With DFT-LDA, we obtain for a thin (101)-oriented layer of RuNiSi₄ (ruthenium nickel silicide) (about 13 Å thick ({111} on the underlying cubic axes)) a DOS within ~0.2 eV of E_F of 0.341 states/eV per atom.

Calculations on the neutral point defect Va_P (site 2 of 2) in ordered Li₄PBr₀.₅Cl₀.₅ [No. 10] (24-atom cell) with GGA-PBEsol yield an average outward breathing displacement of the defect's nearest neighbours of 0.027 Å and a largest displacement magnitude among host-lattice atoms of 0.195 Å.

With GGA-PBE, we obtain for CaV2O6 [C2/m] a calculated band gap E_g of 2.68 eV.

Calculations on the point defect Pb_Cu in chalcopyrite GaCuS₂ [No. 122] (1 in 8) with r2SCAN+rVV10 yield a ΔE_sub of 3.04 eV.

With GGA-PBEsol, we obtain for the point defect Cs_Rb in intermetallic RbAu₄In₂ [No. 140] (1 in 4) a ΔE_sub of 0.19 eV.

With GGA-PBEsol, we obtain for Zr substituting for Ti (6-fold site) in Ti3C2Ge [P63/mmc] (1 in 24) a DOS within ~0.4 eV of E_F of 0.300 states/eV per atom.

With DFT-LDA, we obtain for AlInO₃ (aluminum indium oxide) [No. 161] (remark: doubtful: it includes the strain energy of another functional's geometry) an excess enthalpy over a mechanical mixture of R3̄c In₂O₃ and R3̄c Al₂O₃ of 40.56 meV per atom.

Calculations on a sheet of ZrTiSe3Te [Pm] (1 layer) with DFT-LDA (remark: doubtful: it includes the strain energy of another functional's geometry) yield a formation energy per atom of -1.05 eV per atom.

With GGA-PBEsol, we obtain for a (001)-oriented surface of diamond cubic Sn (11.4 Å film, hydrogen-capped) an electron affinity χ of 4.23 eV.

With GGA-PBE, we obtain for ordered CdSe₀.₂₅S₀.₇₅ [No. 215] a ρ_calc of 4.800 g/cm^3, a mean NN distance of 2.589 Å, a cell length a of 6.002 Å, an average distance between Se and its 4 nearest neighbours of 2.660 Å and an average distance between S and its 4 nearest neighbours of 2.579 Å.

With PBE0, we obtain for GeBi₂Te₄ [No. 119] a calculated band gap E_g of 0.40 eV. Experimentally, GeBi2Te4 (R-3m) has a band gap of 0.18 eV.

With PET-OMAD-S (machine-learned potential), we obtain for the point defect Si_B (next to 4 As) in InB₂PAs₂ [No. 156] (1 in 8) a ΔE_sub of 0.23 eV.

With PBE+D3(BJ), we obtain for Sb2Se2Te [R3m] a cell length a of 4.108 Å, a length of lattice vector c of 28.58 Å, a ρ_calc of 6.310 g/cm^3, a mean NN distance of 2.909 Å and an average layer spacing d_avg of 9.527 Å. As measured, it has a = 4.112, c = 29.495 Å (diffraction).

With HSE06@PBE, we obtain for a (100)-oriented surface of tetragonal YOF [No. 129] (3.8 Å film) an electron affinity χ of 1.27 eV.

With r2SCAN+D3(BJ), we obtain for Fe substituting for W (site 2 of 3) in W3MoS8 [Pmm2] (1 in 6) a ΔE_sub of 3.06 eV.

With PBE+SOC, we obtain for a (112̄0)-oriented surface of GaSe (gallium selenide) [No. 194] (3.8 Å film) a vacuum work function of 4.47 eV. When GaSe (P-6m2) is measured, the work function is 5.2 eV (ultraviolet photoemission in ultrahigh vacuum).

Calculations on Sb₂S₃ [No. 12] with DFT-LDA yield an electron band mass of 0.26 mₑ.

Calculations on a (112̄0)-oriented surface of CuPt-ordered Ga₀.₅Al₀.₅As (4.1 Å film) with HSE yield a calculated band gap E_g of 2.46 eV.

With PBE+D3(BJ), we obtain for ordered SnS₀.₅Se₀.₅Te [No. 156] a DOS within ~0.4 eV of E_F of 0.378 states/eV per atom.

With GGA-PBE, we obtain for the point defect As_S in tetragonal ZrOS (1 in 8) a ΔE_sub of 2.54 eV.

With DFT-LDA, we obtain for a (112̄0)-oriented surface of SiTiN₂ [No. 166] (4.2 Å film) a DOS within ~0.2 eV of E_F of 0.546 states/eV per atom.

Calculations on a (001)-oriented surface of rock-salt LaSb [No. 225] (16.4 Å film) with rev-vdW-DF2 yield a vacuum work function of 4.08 eV.

Calculations on MgZn₃Cd₂O₆ (magnesium zinc cadmium oxide) [No. 8] with r²SCAN yield an electron band mass of 0.18 mₑ.

Calculations on intermetallic Ta₂V [No. 69] with MACE-MPA-0 (machine-learned potential) yield a V/N of 16.7 Å3/atom.